DFT results

Compound, Space group, Functional, Result, experimental value
GdOs2GeSi, "I4mm, tetragonal", r2SCAN meta-GGA, magnetisation μ0M 0.97 T; spin polarization ratio at the Fermi level -9 %, -
NaSnVO5, "C2/c, monoclinic", r2SCAN meta-GGA, me* 1.20 m₀, -
body-centered cubic molybdenum, -, r2SCAN meta-GGA, orbital-resolved DOS at EF for Mo 4d (eV⁻¹ per Mo atom) 0.48, -
Sr2CaBiO6, "C2/m, monoclinic", r2SCAN meta-GGA, volume per atom 15.3 Å³ per atom, -
CrCoAl12, Amm2, r2SCAN meta-GGA, electronic DOS at the Fermi energy 0.22 per eV per atom, -
LaMgPtAl, "Cmc21, orthorhombic", r2SCAN meta-GGA, rigidity modulus 36.9 GPa; elastic modulus 95.2 GPa; ν 0.29; theoretical density 7.31 g cm⁻³; B 74.7 GPa; elastic anisotropy (universal index) 0.46, -
SrPt2Sb2, P21/m, r2SCAN meta-GGA, nearest-neighbour bond length d(Pt–Sb) 2.65 Å; nearest-neighbour bond length d(Sr–Pt) 3.22 Å, -
Ag3Au6Ge, "P21/m, monoclinic", r2SCAN meta-GGA, volume per atom 17.5 Å³ per atom, -
Sr2CaAg4Zn3, "P-4m2, tetragonal", r2SCAN meta-GGA, orbital-resolved DOS at EF for Sr 4d (eV⁻¹ per Sr atom) 0.71; orbital-resolved DOS at EF for Ca 3d (eV⁻¹ per Ca atom) 0.65; orbital-resolved DOS at EF for Ag 4d (eV⁻¹ per Ag atom) 0.035; orbital-resolved DOS at EF for Zn 3d (eV⁻¹ per Zn atom) 0.005, -
KCu2(SO4)2(OH)2, "C2/m, monoclinic", r2SCAN meta-GGA, "K 3p PDOS per atom integrated over occupied states 6.0; potassium 3p band centre (filled states only, valence band top at zero) -11.23 eV; Cu 3d PDOS per atom integrated over occupied states 9.1; copper 3d band centre (filled states only, valence band top at zero) -2.40 eV; H 1s PDOS per atom integrated over occupied states 0.3; hydrogen 1s band centre (filled states only, valence band top at zero) -6.65 eV", -
Ba6Te5Se, "C2/m, monoclinic", r2SCAN+SOC, spin splitting ΔEVB 0.00 meV; valence-band spin-splitting strength αv 0.00 eV Å; conduction-band spin splitting 0.00 meV; k-linear conduction-band spin-splitting coefficient 0.00 eV Å, -
La2YAgS5, Cmc21, r2SCAN meta-GGA, silver electric field gradient (Vzz) 14.9 ×10²¹ V/m²; Ag-site field-gradient asymmetry parameter 0.22; yttrium electric field gradient (Vzz) -4.35 ×10²¹ V/m²; Y-site field-gradient asymmetry parameter 0.63, -
Tl4PbSe3, "I4/mcm, tetragonal", r2SCAN+rVV10, theoretical Eg^dir 0.06 eV; bandgap calculated with spin–orbit coupling (SOC) 0.00 eV, "Tl4PbSe3 (tetragonal, P4/ncc): band gap 0.34 eV (single crystal, ellipsometry / UV-vis diffuse reflectance)"
Sr4Zr3O10, "Pbca, orthorhombic", r2SCAN meta-GGA, elastic constant C44 74.2 GPa; elastic constant C55 74.9 GPa; elastic constant C66 89.2 GPa, -
HfNb5Mo4, "P4/mmm, tetragonal", r2SCAN meta-GGA, density of states at the Fermi energy including spin-orbit interaction 0.93 per eV per atom, -
MgRuAl4, "Pmma, orthorhombic", r2SCAN meta-GGA, orbital-resolved DOS at EF for Ru 4d (eV⁻¹ per Ru atom) 0.43; orbital-resolved DOS at EF for Al 3p (eV⁻¹ per Al atom) 0.20, -